Simulation summary

- Nb2CS2 in R-3m, -0.8% uniaxial strain along [11-20]: rev-vdW-DF2 volume 15.7 Å³ per atom [experiment: unstrained Nb2CS2 (R-3m): volume = 15.76 Å³/atom (diffraction)]